DFT results

With GGA-PBE, we obtain for TaW in Cmme an electronic density of states near the Fermi level (within about 0.2 eV) of 0.708 states/eV per atom and an avg. Fermi velocity v_F of 5.735 10⁵ m/s. Calculations on Ba2NiCo2O6 in R-3m with r²SCAN yield a net spin moment of 0.00 μB/atom. With SevenNet-0 (machine-learned potential), we obtain for RuCo2PtAl4 in Cmmm (-0.5% biaxial strain in the (001) plane) a strain energy per atom of 0.344 meV atom⁻¹ and a mean in-plane normal stress in the tension-positive convention of -0.846 GPa. With MACE-MPA-0 (machine-learned potential), we obtain for LaYRu4Sb4 in C2/m a cell volume per atom of 21.4 Å^3/atom. Calculations on L12 Ni3Fe in Pm-3m (+3% biaxial strain in the (001) plane) with SevenNet-l3i5 (machine-learned potential) yield a cell volume per atom of 11.3 Å^3/atom. In experiments on unstrained Ni3Fe (Pm-3m), the volume is 11.14 Å³/atom (diffraction). With GGA-PBEsol, we obtain for post-perovskite MgGeO3 a cell volume per atom of 9.2 Å^3/atom. Experimentally, MgGeO3 (C2/c) has a volume of 10.88 Å³/atom (293 K, diffraction). With GGA-PBE, we obtain for Ni2InBi in Immm a cell volume per atom of 17.7 Å^3/atom. Calculations on TiV2NbO8 in Pm with GGA-PBEsol yield an electronic density of states near the Fermi level (within about 0.4 eV) of 0.321 states/eV per atom, a degree of spin polarisation around E_F of 46.19 % and a maximum local spin moment of 0.924 Bohr magnetons. With revPBE, we obtain for ordered Ta1.5Nb0.5S5 in Pmm2 a heat of formation of -0.70 eV per atom. With SCAN, we obtain for Si7C in P-43m a cell volume per atom of 17.2 Å^3/atom. With GGA-PBE, we obtain for SiO2 in Ima2 (-0.8% biaxial strain in the (001) plane) a calculated lowest direct bandgap of 6.948 eV. As measured, unstrained SiO2 (P42/mnm) has an optical gap of 8.75 eV (single crystal, 290 K, optical absorption threshold). Calculations on Ge2Sc2Te5 in P-3m1 with HSEsol yield a calculated band gap of 1.10 eV. Calculations on Ga5N4As in R3m with GFN1-xTB (tight binding) yield a cell volume per atom of 15.0 Å^3/atom. With GGA-PBE, we obtain for Li2SbOF5 in P31 (-0.8% biaxial strain in the (0001) plane) a lattice parameter a of 5.051 Å, a c of 13.91 Å, a density of 3.998 g/cc, a mean nearest-neighbor separation of 1.933 Å, a shortest O nearest-neighbour distance of 1.852 Å and a largest O–ligand distance in the first coordination shell of 1.903 Å. With r²SCAN, we obtain for NiCu3 in Pmmm a calculated band gap of 0.00 eV. Measurements on Cu0.75Ni0.25 (alloy, Fm-3m) find a band gap of 0 eV (metallic, no gap). Calculations on InPbTe in R-3m (at 3 GPa) with r²SCAN yield an electronic density of states near the Fermi level (within about 0.2 eV) of 0.180 states/eV per atom. Calculations on ZrSnTe4 in P2/m with optB88-vdW (remark: doubtful) yield an electronic density of states near the Fermi level (within about 0.2 eV) of 0.519 states/eV per atom. Calculations on Zr2Ni in I4/mcm with SevenNet-l3i5 (machine-learned potential) yield a cell volume per atom of 18.5 Å^3/atom. As measured, Zr2Ni (I4/mcm) has a volume of 18.32 Å³/atom (diffraction). With GGA-PBEsol, we obtain for ScZnInO4 in R3m a hole eff. mass (directional harmonic avg.) of 1.902 mₑ. Calculations on C3Si2 in R3m (-3% biaxial strain in the (11-20) plane) with GGA-PBEsol yield a cell volume per atom of 9.2 Å^3/atom. Calculations on MgSnO3 in Pnma with GGA-PBEsol yield a heat of formation of -2.14 eV per atom. Calculations on KYCuO3 in Imm2 (on the lattice of KScCuO3) with r²SCAN yield an electronic density of states near the Fermi level (within about 0.2 eV) of 0.134 states/eV per atom. Calculations on ordered CdS0.5Se0.5 in P3m1 with GGA-PBE (remark: doubtful) yield a mean electronic dielectric constant ε_∞ of 7.095 and a long-wavelength index of refraction (isotropic average) of 2.664. As measured, CdS0.5Se0.5 (alloy, P63mc) has a refractive index of 2.35 (film, transmission). Calculations on ordered Pt2Ge1.5Si1.5 in P-6m2 (+1% uniaxial strain along [11-20]) with PET-OMAD-S (machine-learned potential) yield a strain energy per atom of 0.453 meV atom⁻¹ and a uniaxial normal stress (compression negative) of 0.822 GPa.